First-principles data

## ordered YSc0.5In0.5N2 in Cm, monoclinic, -2% equibiaxial strain in (001)
PBEsol results
volume: 12.8 Å^3/atom

## YRu3AlSi in P63/mmc
PBE results
volume: 16.6 Å^3/atom

## MgTiO3 in C2/m, +4.5% biaxial strain in the (001) plane, other dimensions held
HSE06 results
computed band gap E_g: 4.50 eV
lab value: unstrained MgTiO3 (geikielite, R-3): band gap 3.7 eV

## ZrGa2-type TiAl2, +1.2% uniaxial strain parallel to [100]
PBE results
length of lattice vector a: 3.981 Å
unit-cell edge length b: 12.13 Å
unit cell dimension c: 3.992 Å
ρ: 3.509 g/cm3
mean nearest-neighbor separation: 2.740 Å
shortest Ti–neighbor distance in the first coordination shell: 2.745 Å
lab value: TiAl2 (Cmmm): a = 3.959, b = 12.094 Å (diffraction, on the paper's own axes); unstrained TiAl2 (I41/amd): density 3.512 g/cm³ (X-ray density)

## MoGeSi in I4mm, tetragonal
PBE results
formation energy per atom: -0.29 eV per atom

## Cu2MgSiO4 in P-3m1, trigonal, at p = 6 GPa
LDA results
remark: doubtful
DOS within ~0.2 eV of E_F: 0.269 states/eV per atom

## half-Heusler YAuSn
PBE results
ρ: 8.792 g/cm3
mean nearest-neighbor separation: 2.917 Å
length of lattice vector a: 6.736 Å
mean distance between the yttrium site and the 4 closest atoms: 2.917 Å

## CdMnSeTe in Cm, monoclinic, +1.5% uniaxial strain parallel to [100]
PBEsol results
computed band gap E_g: 0.34 eV

## Ce3ZrO8 (cerium zirconium oxide) in C2/m, monoclinic
PBEsol results
formation energy per atom: -3.47 eV per atom

## YScInN3 (yttrium scandium indium nitride) in C2/m, monoclinic, applied [010]–[001] shear of +2.25%
r²SCAN results
strain energy: 2.751 meV atom⁻¹
shearing stress (τ): 3.018 GPa

## TaWMo2Se8 in Pmm2
GFN1-xTB (tight binding) results
remark: without LO-TO splitting
highest-frequency Γ mode without LO–TO splitting: 297 cm⁻¹

## AuVMoC2 (gold vanadium molybdenum carbide) in Pnnm, orthorhombic
PBE results
computed band gap on the k-point mesh, which may exceed the true gap (0 if below 0.1 eV): 0.00 eV

## ordered PbS0.75Se0.125Te0.125 in R-3m, rhombohedral
PET-OMAD-S (machine-learned potential) results
formation energy per atom: -0.52 eV per atom

## barium titanium oxide (BaTiO3) in Pm-3m, cubic, at the lattice parameters of SrTiO3
PBEsol results
computed band gap E_g: 1.91 eV
lab value: unstrained BaTiO3 (Pm-3m): band gap 3.41 eV (thermal gap from high-temperature equilibrium conductivity (above 600 C), conductivity minimum vs PO2)

## Al2PBi in P3m1, +2.4% biaxial strain in the (11-20) plane
PBEsol results
strain energy: 10.07 meV atom⁻¹
direction-averaged in-plane stress σ_ip (positive for tension): 2.596 GPa

## ordered W0.5Mo0.5Se2 in Pmmn, orthorhombic, +1% [010] uniaxial strain, lateral dimensions fixed
HSE06+D3(BJ)-ATM results
computed smallest valence-to-conduction band gap at the same k-point: 1.615 eV
lab value: unstrained W0.5Mo0.5Se2 (alloy, P63/mmc): smallest direct gap 1.56 eV (optical absorption at room temperature)